Computed values

PBEsol predicts that rhombohedral CdGeP₂ (R3m, rhombohedral) (remark: doubtful) has a Fermi velocity averaged over the Fermi surface of 3.645 10⁵ m/s.
LDA gives orthorhombic NiIrGeSi (110) (Pmm2, orthorhombic) (9.1 Å thick film) a mean density of states in a window of roughly ±0.2 eV centred on E_F of 0.384 states/eV per atom.
HSE06@PBE predicts that a two-dimensional structure of hexagonal BN (P6̄m2, hexagonal) (2-layer slab) has a calculated VBM–CBM gap of 5.7 eV. Measurements on BN (P-6m2) find an optical gap of 5.83 eV (film, 1 layer, UV-vis absorption).
PBE gives tetragonal Pd₂YSb₂ (100) (P4/nmm, tetragonal) (6.7 Å thick film) a mean density of states in a window of roughly ±0.2 eV centred on E_F of 0.400 states/eV per atom.
MACE-MPA-0 (machine-learned potential) predicts that rhombohedral ordered Na₀.₅Li₀.₅Ta₀.₅Nb₀.₅O₃ (R3, rhombohedral) has a Θ_D (elastic) of 458.6 K.
PET-OMat-S (machine-learned potential) predicts that rhombohedral In₂CS (R3m, rhombohedral) has a mean atomic volume of 21 Å³/atom.
PBEsol predicts that the (100) surface of VSnO4 (Cmmm) (13.0 Å film) has a surface energy γ of 0.9 J/m2.
rVV10 gives a Br_Se center in cubic PdSe₂ (Pa3̄, cubic) (1 in every 16 substituted) a lattice constant a of 6.344 Å, an average distance from the dopant site to its 4 nearest neighbors of 2.812 Å and a change in average atomic volume of 0.383 %.
PW91 predicts that orthorhombic NiPtGe₂ (010) (Pmc2₁, orthorhombic) (6.0 Å thick film) (remark: doubtful: it includes the strain energy of another functional's geometry) has a surface energy γ of 1.7 J/m2.
HSE06 predicts that rhombohedral ordered Mg₀.₈Zn₀.₂O (R3̄m, rhombohedral) has a calculated VBM–CBM gap of 5.1 eV.
r2SCAN predicts that a neutral Va_Sc center in trigonal AlScYN₃ (P3m1, trigonal) (24 atoms per supercell) (remark: doubtful) has a net spin magnetic moment per cell of 2.958 μB and a maximum local spin moment of 0.294 μB.
LDA predicts that monoclinic Ni₆Fe (100) (C2/m, monoclinic) (4.1 Å thick film) has a net magnetic moment μ of 1.1 Bohr magnetons per atom.
PBEsol predicts that trigonal AlIn₂NP₂ (112̄0) (P3m1, trigonal) (7.7 Å thick film) has an electron affinity (EA) of 4.5 eV.
r2SCAN+rVV10 predicts that a two-dimensional structure of orthorhombic CeTe₃ (Cmcm, orthorhombic) (1-layer) has a calculated VBM–CBM gap of 0.0 eV.
PBE predicts that trigonal AlCdSrSi₂ (P3m1, trigonal) has a mean density of states in a window of roughly ±0.2 eV centred on E_F of 0.408 states/eV per atom, a G_VRH of 24.06 GPa, a Young's modulus (Voigt–Reuss–Hill average) of 62.32 GPa, a second-order elastic constant C11 of 87.97 GPa, a second-order elastic constant C12 of 39.37 GPa and a second-order elastic constant C13 of 30.67 GPa.
PBEsol gives fcc Pd (001) (15.5 Å thick film) a ⟨d_NN⟩ of 2.728 Å, a film thickness (nucleus to nucleus) of 13.49 Å and a shortest interatomic distance of 2.718 Å.
r2SCAN gives a F_O center in rhombohedral MnO (R3̄m, rhombohedral) (1 in every 14 substituted) a substitution energy E_sub of 1.4 eV.
PBE gives the (010) surface of W4Mo (Fmmm) (6.8 Å film) a surface energy γ of 3.2 J/m2.
revPBE predicts that orthorhombic SnFeAs (100) (Pmn2₁, orthorhombic) (6.0 Å thick film) (remark: doubtful) has a surface energy γ of 1.0 J/m2.
PET-OMat-S (machine-learned potential) predicts that a neutral Ga-on-N antisite in GaAlNAs (P3m1) (36-atom cell, from the pure elements) has a ΔE_f of 1.8 eV.
r2SCAN gives In substituting for Pb in Pb2ZrTiO6 (P4mm) (1 in 6) a net spin magnetic moment per cell of 1 μB.
r2SCAN+SOC predicts that a neutral Th_Al center in hexagonal Al₃Th (P6₃/mmc, hexagonal) (24 atoms per supercell) has a mean density of states in a window of roughly ±0.4 eV centred on E_F of 0.510 states/eV per atom.
LDA gives a Cd_Ga center in rhombohedral ordered In₀.₅Ga₀.₅As₀.₅Sb₀.₅ (R3m, rhombohedral) (1 in every 7 substituted) a substitution energy E_sub of 0.0 eV.
HSEsol predicts that ZB InP (110) (6.3 Å thick film) has a calculated smallest direct gap of 1.767 eV. Experiment gives bulk InP (F-43m) a band gap of 1.35 eV (300 K).
r2SCAN gives a Cl_C center (site 3 of 4) in monoclinic HfTiCN (Pm, monoclinic) (with 12.5% chlorine) a lattice constant a of 6.358 Å, a unit-cell edge length b of 4.477 Å, a c-axis lattice parameter of 7.100 Å, an average distance from the dopant site to its 6 nearest neighbors of 2.481 Å and a change in average atomic volume of 2.950 %.
PBE gives the (11-20) surface of Si3CGe2 (P3m1) (5.5 Å film) a mean density of states in a window of roughly ±0.2 eV centred on E_F of 0.422 states/eV per atom.
SevenNet-l3i5 (machine-learned potential) predicts that trigonal NiFeMn (112̄0) (P3m1, trigonal) (4.9 Å thick film) has a surface energy γ of 2.2 J/m2.
HSE06 gives rhombohedral Cu₃AuOS (112̄0) (R3m, rhombohedral) (6.6 Å thick film) an electron affinity (EA) of 3.8 eV.
LDA predicts that a neutral Cd vacancy (next to 3 S and 1 Se) in Cd2SSe (P3m1) (32-atom cell, from the pure elements) (remark: doubtful: it includes the strain energy of another functional's geometry) has a ΔE_f of 3.9 eV.
WC gives tetragonal Zr₂HfN₃ (001) (I4/mmm, tetragonal) (20.6 Å thick film) a mean density of states in a window of roughly ±0.2 eV centred on E_F of 0.342 states/eV per atom.
PW91 gives tetragonal Fe₃Co (110) (P4/mmm, tetragonal) (5.9 Å thick film) a workfunction of 4.6 eV.
PBE predicts that tetragonal Na₂BrF (P4/mmm, tetragonal) has a lattice constant a of 3.950 Å, a c-axis lattice parameter of 5.512 Å, a mass density of 2.798 g/cm³, a ⟨d_NN⟩ of 2.756 Å and a shortest interatomic distance of 2.756 Å.